Within r2SCAN+rVV10, PtTe2Se2 (space group C2/m) is found to have a CIE 1976 lightness of 74, a CIE a* of 1, a yellowness (b*) of 5 and a CIE 1976 a,b chroma of 5.
MoFeB (space group Pnma) was studied in r2SCAN, where its compression modulus equals 265 GPa.
Within r2SCAN, Mn2IrGa (space group P4/mmm) is found to have a compression modulus of 156 GPa.
CuGaBr4 (space group P-42c) was studied in r2SCAN+rVV10 shifted to the HSE06 gap, where its no(589 nm) equals 1.99 and its refractive index n in the crystallographic c direction at λ = 589 nm equals 2.03.
Within r2SCAN+U shifted to the HSE06 gap, V2O3F3 (space group P1) is found to have a zero-frequency electronic refractive index of 2.08, a high-frequency dielectric constant ε∞ of 4.32, a refractive index at 589 nm of 2.22, a long-wavelength refractive-index anisotropy of 0.236, a birefringence (λ = 589 nm) of 0.302 and a direct-transition absorption onset at α = 1 × 10⁴ cm⁻¹ of 2.56 eV.
Within r2SCAN, LaY5Au4 (space group P4/mmm) is found to have an average atomic basin volume of lanthanum from Bader analysis of 40.3 Å3, an average atomic basin volume of yttrium from Bader analysis of 18.0 Å3 and an average atomic basin volume of gold from Bader analysis of 31.6 Å3.
Within r2SCAN, V3Rh5 (space group Amm2) is found to have a magnetization M of 0.00 μB per atom.
BaCeAuSe2S (space group Cmcm) was studied in r2SCAN+rVV10, where its formation energy equals -1.80 eV per atom.
Pd3Cd2In (space group Cmmm) was studied in r2SCAN, where its 5p-projected electron count per In site in the occupied bands equals 2.4 and its mean energy of the filled indium 5p states measured from the Fermi level equals -3.54 eV.
Within r2SCAN, Co3Ni12Pt (space group P4/mmm) is found to have a magnitude of the Co spin magnetic moment with spin-orbit coupling of 2.06 μ_B, a magnitude of the Pt spin magnetic moment with spin-orbit coupling of 0.30 μ_B and a net spin moment μS from a spin-orbit calculation of 15.02 μB per formula unit.
Mg2CdO3 (space group Cc) was studied in r2SCAN shifted to the HSE06 gap, where its direct-transition absorption onset at α = 1 × 10⁴ cm⁻¹ equals 3.29 eV, its calculated absorption edge offset above Eg equals 0.09 eV, its direct-transition absorption onset at α = 10 × 10⁴ cm⁻¹ equals 3.91 eV, its 589 nm absorption coefficient due to k-conserving transitions equals 0.00 per μm and its ideal PCE at 0.5 μm absorber thickness (direct transitions only) equals 2.3 %.
Experimentally, SrCaSn (Pnma) has a volume of 35.12 Å³/atom (diffraction). Within r2SCAN, SrCaSn (space group P6_3/mmc) is found to have a volume of 33.3 A^3/atom.
ordered Zr0.5Ti1.5Pd (space group P4mm) was studied in r2SCAN, where its formation energy equals -0.45 eV per atom.
Within r2SCAN, LiBa2Si3 (space group Fddd) is found to have a B/G ratio of 1.32, a compressional wave velocity of 4.75 km s⁻¹, a vt of 2.92 km s⁻¹, a Debye-averaged speed of sound of 3.22 km s⁻¹, a θD of 319 K and a minimum phonon thermal conductivity of 0.65 W/m-K.
Within r2SCAN, Li2HfSe3 (space group C2/m) is found to have a minimum Hf–Se interatomic distance of 2.67 Å and a minimum Li–Se interatomic distance of 2.69 Å.
KCu4(AsO4)3 (space group C2/c) was studied in r2SCAN shifted to the HSE06 gap, where its direct-transition absorption onset at α = 1 × 10⁴ cm⁻¹ equals 3.86 eV, its calculated absorption edge offset above Eg equals 0.06 eV, its direct-transition absorption onset at α = 10 × 10⁴ cm⁻¹ equals 4.15 eV, its 589 nm absorption coefficient due to k-conserving transitions equals 0.00 per μm and its ideal PCE at 0.5 μm absorber thickness (direct transitions only) equals 0.1 %.
Hf3Ir5 (space group Cmmm) was studied in r2SCAN, where its mean interband ε″ (800–2500 nm) equals 32.
Within r2SCAN, PdGeF6 (space group R-3) is found to have a 4d-projected electron count per Pd site in the occupied bands of 8.2, an occupied Pd 4d band center relative to the valence band maximum of -1.15 eV, a 4s-projected electron count per Ge site in the occupied bands of 0.5, an occupied Ge 4s band center relative to the valence band maximum of -8.36 eV, a 4p-projected electron count per Ge site in the occupied bands of 0.7 and an occupied Ge 4p band center relative to the valence band maximum of -5.54 eV.
Within r2SCAN+rVV10, Rb3YPu2Te6 (space group C2/m) is found to have a b-axis electron effective mass of 11 m_0 and an electron effective mass at 2° from the a axis of 32 m_0.
Within r2SCAN, YScPd2 (space group P4/mmm) is found to have an absorptive part of the interband relative permittivity at 3 eV of 4.3 and an absorptive part of the interband relative permittivity at 5 eV of 10.
Within r2SCAN, SrPt2Al2 (space group I4/mmm) is found to have an average atomic basin volume of strontium from Bader analysis of 17.7 Å3, an average atomic basin volume of platinum from Bader analysis of 33.5 Å3 and an average atomic basin volume of aluminum from Bader analysis of 7.2 Å3.
BaAg2InSn (space group Imm2) was studied in r2SCAN, where its average atomic basin volume of barium from Bader analysis equals 28.5 Å3, its average atomic basin volume of silver from Bader analysis equals 25.4 Å3, its average atomic basin volume of indium from Bader analysis equals 26.0 Å3 and its average atomic basin volume of tin from Bader analysis equals 30.7 Å3.
Within r2SCAN, BaEuInNbO6 (space group F-43m) is found to have a Eu atomic magnetic moment μ(Eu) of 6.87 μ_B.
FrSnS3 (space group P-1) was studied in HSE06, where its calculated VBM–CBM gap equals 2.75 eV.
Within r2SCAN, MnAu2Zn5 (space group I4/mmm) is found to have a magnetization M of 0.00 μB per atom.
Within r2SCAN, MgHfPdAu (space group F-43m) is found to have an average atomic basin volume of magnesium from Bader analysis of 5.6 Å3, an average atomic basin volume of hafnium from Bader analysis of 13.8 Å3, an average atomic basin volume of palladium from Bader analysis of 23.9 Å3 and an average atomic basin volume of gold from Bader analysis of 27.3 Å3.
W3Fe3N (space group Fd-3m) was studied in r2SCAN + SOC, where its W orbital moment for magnetization along the a axis equals -0.011 μ_B and its N orbital moment for magnetization along the a axis equals 0.002 μ_B.
MnNi9Al2 (space group P4/mmm) was studied in r2SCAN, where its Al quadrupolar coupling constant CQ (absolute value) equals 0.185 MHz and its highest Al NQR frequency equals 0.055 MHz.
Rb2NiPt2Se4 (space group Fmmm) was studied in r2SCAN+rVV10, where its volume equals 26.1 A^3/atom.
Within r2SCAN, ScMgZn10 (space group Pmmm) is found to have an absorptive part of the interband relative permittivity at 3 eV of 22 and an absorptive part of the interband relative permittivity at 5 eV of 4.1.
Sr4RhBr3 (space group P2/c) was studied in r2SCAN+rVV10, where its maximum ρλ over the transport axes equals 271 ×10⁻¹⁶ Ω m².
LiSeBr4 (space group P-1) was studied in r2SCAN+rVV10, where its magnetization M equals 0.00 μB per atom.